[HSE] Na4OBr2 in I4/mmm: calculated E_g^dir = 3.51 eV
[HSE] INiO₆Pb in P312: calculated E_g^dir = 1.95 eV, density = 6.62 g cm⁻³, ΔE vs. competing phases = 1 meV atom⁻¹
[HSEsol] magnesium mercury selenide Mg₂HgSe₃ in Cc: calculated E_g^dir = 2.13 eV, calculated fundamental gap including spin–orbit effects = 2.01 eV, density = 5.05 g cm⁻³, ΔE vs. competing phases = 26 meV atom⁻¹
[HSE] ClO₄PSn₂ in Ama2: calculated E_g^dir = 3.54 eV, calculated fundamental gap including spin–orbit effects = 3.49 eV
[r2SCAN+rVV10] magnesium mercury cadmium telluride MgHg₂Cd₂Te₅ in I4̄m2: calculated E_g^dir = 0.66 eV
[HSE] LuSc2N3 in Immm: calculated E_g^dir = 1.70 eV, density = 7.06 g cm⁻³, ΔE vs. competing phases = 29 meV atom⁻¹
[HSE] potassium titanium oxide K₂Ti₄O₉ in C2/m: calculated E_g^dir = 4.89 eV [observed: band gap 3.54 eV (optical absorption edge)]
[r²SCAN] magnesium fluoride MgF₂ in Pbca: calculated E_g^dir = 7.66 eV [observed: MgF2 (P42/mnm): band gap 12.2 eV]
[HSE] scheelite ErO₄V (remark: 4f levels left out): calculated E_g^dir = 4.27 eV, calculated fundamental gap including spin–orbit effects = 4.27 eV
[HSE] NaBa4B3N6 in Im-3m: calculated E_g^dir = 3.73 eV, calculated fundamental gap including spin–orbit effects = 3.12 eV
[HSE] luzonite-type Ga₃InP₄: calculated E_g^dir = 2.08 eV, calculated fundamental gap including spin–orbit effects = 2.05 eV
[HSE] spinel Ga₂O₄Zn: calculated E_g^dir = 4.56 eV, calculated fundamental gap including spin–orbit effects = 4.36 eV
[r²SCAN] Ag2AlBS4 in I-4: calculated E_g^dir = 2.74 eV
[HSE] AsCuGa₂Te₂ in I4̄m2: calculated E_g^dir = 0.94 eV
[HSE] PbSnTe2 in P4/mmm: calculated E_g^dir = 0.28 eV
[HSE] dolomite-type C₂CdMgO₆: calculated E_g^dir = 6.59 eV, calculated fundamental gap including spin–orbit effects = 5.78 eV
[HSE] Ag₃P₆Si₃Sn₂ in I4̄3m: calculated E_g^dir = 0.52 eV, calculated fundamental gap including spin–orbit effects = 0.47 eV
[HSE] Sr3Sc4O9 in R3: calculated E_g^dir = 5.40 eV
[HSE] bismuth scandium oxide Bi₃ScO₆ in Ia3̄: calculated E_g^dir = 3.29 eV, calculated fundamental gap including spin–orbit effects = 2.96 eV
[HSE] monoclinic double perovskite NiO₆Sr₂Te: calculated E_g^dir = 3.98 eV, density = 6.14 g cm⁻³, ΔE vs. competing phases = -26 meV atom⁻¹ [observed: optical gap 3.97 eV (at room temperature, by diffuse reflectance, on a powder), density 6.15 g/cm³ (monoclinic distorted perovskite, X-ray density, X-ray diffraction)]
[HSE] NaAl(CO₃)(OH)₂ in Imma: calculated E_g^dir = 7.26 eV
[HSE] BaN₂Si in Cmce: calculated E_g^dir = 4.30 eV [observed: optical gap 4.1 eV (roughly, at an unstated temperature)]
[r2SCANh] Ca2SnO4 in Pbam: calculated E_g^dir = 4.43 eV, density = 4.82 g cm⁻³, ΔE vs. competing phases = -24 meV atom⁻¹ [observed: band gap 5.05 eV]
[HSE] vanadium fluoride VF₃ in R3̄c: calculated E_g^dir = 2.82 eV